Computed values

Within PBEsol, RbNaCaH4 in I4mm is found to have an enthalpy of formation of -0.27 eV atom⁻¹. Sn2GeSi in Pmm2 (-0.75% uniaxial deformation along [010]) was studied in BLYP, where its electronic density of states near the Fermi level (within about 0.2 eV) equals 0.108 states/eV per atom, its elastic strain energy equals 0.326 meV per atom and its axial stress under uniaxial loading (tensile positive) equals -0.512 GPa. Within MACE-MPA-0 (machine-learned potential), Ag2SrCdCl6 in R3 (remark: without LO-TO splitting) is found to have a highest optical phonon frequency at Γ of 231 cm-1. Zr2Ti2PbAs in I4mm was studied in PBEsol, where its elastic stiffness c33 equals 217.3 GPa, its elastic stiffness c44 equals 69.18 GPa, its Poisson's ratio (Hill) equals 0.298, its polycrystalline longitudinal sound velocity equals 5.049 km s⁻¹, its v_t (polycrystal) equals 2.708 km s⁻¹ and its θ_D from elastic constants equals 336.9 K. Be3Zn2SeTe4 in R3m (-1.5% uniaxial deformation along [11-20]) was studied in PBEsol, where its elastic strain energy equals 1.481 meV per atom and its axial stress under uniaxial loading (tensile positive) equals -1.374 GPa. Within rVV10, In4Se3S in R3m is found to have an elastic stiffness c44 of 10.04 GPa and a Poisson's ratio (Hill) of 0.286. Within r2SCAN+D3(BJ)-ATM, BaMgBO3F in P-6 is found to have an atomic volume of 13.4 Å3/atom. CsNaHgTe2 in I-4m2 was studied in HSE06, where its wavenumber of the lowest-lying optical phonon at the Brillouin zone centre (negative if imaginary) equals 37.69 cm-1. HfTiZrNi4Sb4 in I-4 was studied in PET-OMat-S (machine-learned potential), where its Voigt–Reuss–Hill shear modulus equals 54.57 GPa, its modulus of elasticity (Hill average) equals 139.2 GPa, its max. Γ phonon freq. (computed cell) equals 248.9 cm-1, its ΔE_mix vs. I-42m Hf2ZrNi4Sb4 and I-42m Ti2ZrNi4Sb4 equals 1.980 meV per atom, its Poisson's ratio (Hill) equals 0.276 and its polycrystalline longitudinal sound velocity equals 4.710 km s⁻¹. In4SnO8 in C2/m (-1.6% uniaxial deformation along [001]) was studied in MACE-MPA-0 (machine-learned potential), where its elastic strain energy equals 1.399 meV per atom and its axial stress under uniaxial loading (tensile positive) equals -1.838 GPa. Within r²SCAN, TaIrNiZn in I-4m2 is found to have an enthalpy of formation of -0.46 eV atom⁻¹. SrGaSb in P3m1 was studied in PBEsol (remark: without LO-TO splitting), where its highest optical phonon frequency at Γ equals 174 cm-1. BaZrO3 in I4/mcm (+3% shear, axes [110] and [001]) was studied in HSE06, where its computed band-gap energy equals 4.62 eV. Experimentally, unstrained BaZrO3 (perovskite, Pm-3m) has a band gap of 5.0 eV (powder, optical spectroscopy). Within PET-OMAD-S (machine-learned potential), AuZn5 in P-62m (at a pressure of 7.5 GPa) (remark: without LO-TO splitting) is found to have a highest optical phonon frequency at Γ of 233 cm-1. Within BLYP, Zr3BC3 in P4/mmm is found to have an enthalpy of formation of -0.86 eV atom⁻¹. Ti3Ge in I4/mmm was studied in HSE06 (remark: without LO-TO splitting), where its highest optical phonon frequency at Γ equals 315 cm-1. Within PBEsol, Ba2N2H in C2/c ((001) plane strained biaxially by +1%) (remark: without LO-TO splitting) is found to have a highest optical phonon frequency at Γ of 1330 cm-1. Within r²SCAN, Pd in Fm-3m is found to have a lattice constant a of 3.909 Å, a density of 11.84 g/cc, a mean NN distance of 2.764 Å, a minimum first-shell coordination distance d_min of Pd of 2.764 Å and a maximum first-shell Pd–neighbour separation r_max of 2.764 Å. Experimentally, it has a = 3.89 Å (fcc, 298 K) and a density of 12.02 g/cm³ (at STP). Within vdW-DF-cx, SrLaAsS in R3m is found to have a wavenumber of the lowest-lying optical phonon at the Brillouin zone centre (negative if imaginary) of 103.1 cm-1. Within r²SCAN, NiAs-type BaO in P63/mmc (+2.4% uniaxial strain along [1-100]) is found to have a wavenumber of the lowest-lying optical phonon at the Brillouin zone centre (negative if imaginary) of 78.01 cm-1, an orientationally averaged electronic relative permittivity ε_r,∞ of 4.169 and a directionally averaged long-wavelength refractive index of 2.042. In experiments on unstrained BaO (Fm-3m), the electronic permittivity is 4 (square of refractive index) and the refractive index is 1.98 (at 589.3 nm, 293 K). Ga9NAs8 in P31m (+1.6% biaxial strain in the (10-10) plane) was studied in GFN1-xTB (tight binding), where its elastic strain energy equals 4.098 meV per atom and its mean in-plane stress σ_∥ (positive = tensile) equals 1.804 GPa. W2Ru in P4/mmm was studied in r²SCAN, where its atomic volume equals 15.3 Å3/atom. ZrNiSi2 in P4/nmm was studied in HSE06, where its elastic stiffness c33 equals 194.6 GPa, its elastic stiffness c44 equals 124.6 GPa, its Poisson's ratio (Hill) equals 0.249, its polycrystalline longitudinal sound velocity equals 6.747 km s⁻¹, its v_t (polycrystal) equals 3.899 km s⁻¹ and its θ_D from elastic constants equals 522.0 K. zinc blende MgS was studied in HSE06+BSE, where its index of refraction at 589 nm (excitons included) equals 2.239. Experiment gives MgS (Fm-3m) a refractive index of 2.268 (at 589 nm, 298 K). FeIr2Cd3 in P4/mmm (lattice fixed to that of FeIr2Al3) was studied in LDA, where its net spin moment equals 0.38 μ_B/atom. Within HSE06, HfWNbC3 in I4mm is found to have an enthalpy of formation of -0.48 eV atom⁻¹. Within PBEsol, SnGe in C2/m (at 2 GPa) is found to have a computed band-gap energy of 0.00 eV. Within r²SCAN, VW in Fd-3m (remark: without LO-TO splitting) is found to have a highest optical phonon frequency at Γ of 293 cm-1. Within PBEsol, In5P2As2Sb in Cm is found to have an enthalpy of formation of -0.16 eV atom⁻¹. NaRa2O6Br in Fm-3m (lattice fixed to that of NaRa2O6I) was studied in PBEsol, where its computed minimum direct energy gap equals 0.651 eV. Pd5ZnAs in P4/mmm was studied in PBEsol, where its B_0 equals 176 GPa. Within r²SCAN, Cs3AgO in P63/mmc is found to have a max. Γ phonon freq. (computed cell) of 311.6 cm-1.